* tetragonal AgMnOS (P4/nmm, tetragonal): r2SCAN with spin–orbit coupling orbital moments (spins along c, Mn) -0.013 μB, orbital moments (spins along c, O) 0.003 μB, orbital moments (spins along a, Mn) -0.004 μB, orbital moments (spins along a, O) 0.002 μB
* YAg7F12 (P-1): r2SCAN meta-GGA net magnetic moment 0.00 μB per atom
* tetragonal V4NiRu5 (P4/mmm, tetragonal): r2SCAN meta-GGA magnon bandwidth 481 meV
* bilayer nickelate La-326: r2SCAN+U volume 14.1 Å³ per atom [measured: volume 13.83 Å³/atom (298 K, diffraction)]
* hexagonal platinic oxide (P6_3mc, hexagonal), F substitutional on O, Wyck. 2a, frac. coords. 0 0 0.11: HSE06 hybrid DFT transition level above valence band (0/-1) 2.35 eV, transition level below conduction band (0/-1) 0.70 eV
* triclinic C12H21N2NaS (P-1, triclinic), mobile electrons: r2SCAN with spin–orbit coupling (remark: The electrons are so heavy that they may hop rather than move in bands, which the calculation assumes) highest power factor over relaxation time (900 K) 1.3 ×10¹⁰ W/(m K² s)
* triclinic C11H9CuIN3O (P-1, triclinic), p-type transport: HSE06 with spin–orbit coupling (remark: The holes are so heavy that they may hop rather than move in bands, which the calculation assumes) Seebeck coefficient at 900 K (doping 1e+21 per cm³) 221 μV/K
* rhombohedral copper indium disulfide (R3m, rhombohedral), p-type transport: HSE06 with spin–orbit coupling Seebeck coefficient at 900 K (doping 1e+18 per cm³) -27 μV/K, Seebeck coefficient at 900 K (doping 1e+19 per cm³) -8 μV/K, Seebeck coefficient at 900 K (doping 1e+20 per cm³) 148 μV/K, Seebeck coefficient at 900 K (doping 1e+21 per cm³) 116 μV/K
* monoclinic RbOsOCl4 (C2/m, monoclinic), 189Os Mössbauer spectrum: r2SCAN+rVV10 quadrupole coupling (Os) -26.93 mm/s, field gradient Vzz (Os) -37.8 ×10²¹ V/m², field gradient's asymmetry (Os) 0.22
* orthorhombic gallium orthovanadate (Cmcm, orthorhombic), Gd substitutional on Ga, under the most favorable growth conditions for the defect: r2SCAN with HSE06 band edges formation energy with Fermi level at valence band top (charge 0) 1.66 eV
* Mo3Si(111) on a Ge4As2Te7(0001) substrate: r2SCAN+rVV10 with HSE06 band edges (remark: this method failed a lab check: a barrier's change between two metals on one substrate) electron barrier 0.18 eV
* SiC2N4(100)/SnF4(001) junction: r2SCAN+rVV10 work of separation 0.34 J/m²
* Nb2Fe3Al (P63/mmc): r2SCAN with spin–orbit coupling magnetic anisotropy constant 0.99 MJ/m³, magnetic anisotropy energy 0.17 meV per magnetic atom
* wurtzite beryllium telluride: r2SCAN meta-GGA refractive indices for light polarised (across c) 2.604, refractive indices for light polarised (along c) 2.639 [measured: BeTe (F-43m): refractive index 2.65 (at 589 nm)]
* Zr2InC MAX phase, mobile electrons: HSE06 with spin–orbit coupling Seebeck coefficient at 900 K (doping 1e+21 per cm³) 6 μV/K
* Sr4V2O9 (P-3c1), electrons: r2SCAN with spin–orbit coupling (remark: The electrons are so heavy that they may hop rather than move in bands, which the calculation assumes) highest power factor over relaxation time (300 K) 6.3 ×10¹⁰ W/(m K² s), highest power factor over relaxation time (600 K) 6.3 ×10¹⁰ W/(m K² s), highest power factor over relaxation time (900 K) 6.3 ×10¹⁰ W/(m K² s)
* Cu2ZrTe3 (C2/m), interstitial Zr, in the growth that favours it most: r2SCAN+rVV10 with HSE06 band edges (remark: further charges may be stable) formation energy with Fermi level at valence band top (charge +4) 2.48 eV
* monoclinic BaIn2O4 (P2_1/m, monoclinic), La substitutional on Ba, under the most favorable growth conditions for the defect: r2SCAN with HSE06 band edges (remark: further charges may be stable) formation energy with Fermi level at valence band top (charge +1) -2.09 eV, formation energy with Fermi level at valence band top (charge 0) 1.58 eV
* PtAgAu (C2/m): r2SCAN meta-GGA quadrupole coupling size (Au) 33.4 MHz, highest NQR line (Au) 17.2 MHz
* Fe4(PO4)3(OH)3 (C2/c): r2SCAN with spin–orbit coupling magnetic anisotropy constant 0.011 MJ/m³, magnetic anisotropy energy 0.0044 meV per magnetic atom
* tetragonal CrRhPt2 (P4/mmm, tetragonal): r2SCAN with spin–orbit coupling magnetic anisotropy constant -2.64 MJ/m³, magnetic anisotropy energy -0.94 meV per magnetic atom
* trigonal ScTiSbO6 (P-31c, trigonal), Nb substitutional on Ti, under the most favorable growth conditions for the defect: r2SCAN with HSE06 band edges formation energy with Fermi level in mid gap -0.06 eV
* NbN on ZnO(0001): r2SCAN meta-GGA interface energy -1.47 J/m²
* ZrSe3 (Cmcm): r2SCAN with spin–orbit coupling (remark: The undoped crystal's own electrons and holes change the coefficient by 10 μV/K or more up to 10¹⁹ per cm³ at 600 K and up to 10²⁰ at 900 K, and the second set's often at heavier doping and lower temperature too. Those values, of which some even have their sign reversed, hang on the gap, and on giving electrons and holes the same relaxation time. r2SCAN usually makes a gap too narrow) undoped Seebeck coefficient (b, 900 K) 45 μV/K
* orthorhombic Y3AuO (Cmcm, orthorhombic): r2SCAN meta-GGA electrons outside the atoms per formula unit 0.17
* tetragonal Ni4Rh4Cu (I4/mmm, tetragonal): r2SCAN with spin–orbit coupling orbital moments (spins along c, Rh) 0.066 μB, orbital moments (spins along c, Cu) 0.006 μB, orbital moments (spins along a, Rh) 0.062 μB, orbital moments (spins along a, Cu) 0.001 μB
* tetragonal La2RhIr3As4 (P-4m2, tetragonal): r2SCAN meta-GGA elastic constant (C66) 28.5 GPa
* monoclinic Y2Cr2C3 (C2/m, monoclinic): r2SCAN meta-GGA states at Fermi level 0.33 per eV per atom, unenhanced Sommerfeld coefficient 5.39 mJ/(mol K²)
* BaIn2Se4 (I422): r2SCAN+rVV10 rms displacement along one axis at 0 K (Ba) 0.043 Å, rms displacement along one axis at 0 K (In) 0.043 Å, rms displacement along one axis at 0 K (Se) 0.047 Å
* Ba2SrTe3 (P-3m1): r2SCAN with spin–orbit coupling undoped Seebeck coefficient (c, 900 K) -314 μV/K
* tetragonal Ti2MnFePt2Ga2 (P-4m2, tetragonal): r2SCAN with spin–orbit coupling orbital moments (spins along c, Mn) 0.048 μB, orbital moments (spins along c, Fe) 0.021 μB, orbital moments (spins along a, Mn) 0.031 μB, orbital moments (spins along a, Fe) 0.024 μB
* monoclinic Ca8RhAu2 (C2/m, monoclinic): r2SCAN meta-GGA field gradient Vzz (Au) 7.43 ×10²¹ V/m², field gradient's asymmetry (Au) 0.77, quadrupole coupling size (Au) 98.2 MHz, highest NQR line (Au) 53.7 MHz